TiF2 (Fm-3m): calculated and measured properties

Lattice constant a
- calculated, r²SCAN: 5.143 Å
- calculated, GGA-PBEsol: 5.097 Å
- measured: 5.155 Å (diffraction)
- measured: 5.156 Å (fluorite)

Volume
- calculated, SevenNet-0 (machine-learned potential): 11.68 Å³/atom
- calculated, HSE06: 11.44 Å³/atom
- calculated, GGA-PBE: 11.64 Å³/atom
- calculated, MACE-MPA-0 (machine-learned potential): 11.72 Å³/atom
- calculated, SevenNet-l3i5 (machine-learned potential): 11.64 Å³/atom
- calculated, LDA: 10.52 Å³/atom
- calculated, r²SCAN: 11.34 Å³/atom
- calculated, r2SCAN+rVV10: 11.14 Å³/atom
- calculated, CHGNet 0.3.0 (machine-learned potential): 11.65 Å³/atom
- calculated, PET-OMat-S (machine-learned potential): 11.67 Å³/atom
- calculated, GGA-PBEsol: 11.03 Å³/atom
- calculated, r2SCAN+U: 11.46 Å³/atom
- measured: 11.42 Å³/atom (diffraction)